Formula	Symmetry	System	Functional	Remark	Result	experimental value
tungsten monophosphide	P-6m2	-	GGA-PBEsol	-	density 12.52 g/cm³; mean distance to the nearest neighbour 2.446 Å; lattice constant a 3.210 Å; lattice constant c 3.193 Å; mean distance from the P site to its 6 nearest neighbours 2.446 Å	WP (MnP-type, Pnma): density 12.3 g/cm³
LiInNCl	R3m	-	PBE+D3(BJ)	-	lattice constant a 3.474 Å; lattice constant c 17.70 Å; density 4.612 g/cm³; mean distance to the nearest neighbour 2.291 Å	-
gallium monotelluride	-	ultrathin sheet, in-plane strain: +1%, biaxial	r²SCAN	-	computed band gap 1.72 eV	-
Ca3Co3Cu5Sn4	Cc	-	GGA-PBE	-	energy of formation -0.20 eV/atom	-
eta2-AlCu	C2/m	-	revTPSS	doubtful: it includes the strain energy of another functional's geometry	energy relative to the P-1 structure 0.55 meV/atom	-
ScAlN2	P4/mmm	+2% strain applied along the [100] axis	RPBE	-	computed smallest direct gap 0.769 eV	-
InGa3N4	Pm-3m	-	GGA-PBEsol	-	density of states within about 0.2 eV of the Fermi level 0.073 states/eV per atom	-
LaScO3	P-3m1	-	AM05	-	hole mass (harmonic mean over directions) 3.590 m_e	-
η-AuSn4	Ccce	-	GGA-PBEsol	-	density 8.961 g/cm³; mean distance to the nearest neighbour 2.861 Å; lattice constant a 6.489 Å; lattice constant b 11.77 Å; lattice constant c 6.521 Å; mean distance from the Au site to its 8 nearest neighbours 2.874 Å	a = 6.516 Å (298 K, Bond X-ray diffractometry, on the paper's own axes); AuSn4 (η, PtSn4 type, Aea2): density 9.2 g/cm³
In4YSc3N8	P3m1	-1% (11-20) biaxial strain	GGA-PBEsol	-	volume 15.0 Å³/atom	-
Ge2BiGaTe5	P3m1	ordered, space group P3m1, 30% unlike pairs	rev-vdW-DF2	-	energy of formation -0.13 eV/atom	-
Hf3ZrO8	P-42m	-	GGA-PBEsol	-	computed band gap 4.36 eV	-
Ta3NbO10	Pm	-	GGA-PBE	-	shortest distance from Nb to its first shell of neighbours 1.894 Å; longest distance from Nb to its first shell of neighbours 2.258 Å	-
chalcopyrite CuGaSe2	I-42d	-1% uniaxial strain along [001]	PBE+D3(BJ)	-	volume 21.7 Å³/atom	unstrained CuGaSe2 (I-42d): volume 21.76 Å³/atom (293 K, diffraction)
C15 CaNi2	Fd-3m	-	r²SCAN	-	Poisson's ratio (Hill average) 0.312; longitudinal speed of sound in a polycrystal 5.248 km/s; transverse speed of sound in a polycrystal 2.742 km/s; elastic Debye temperature 369.8 K	-
Cu2Mn5Si4O14	P-1	-	r²SCAN	-	largest spin moment on one atom 4.530 μB	-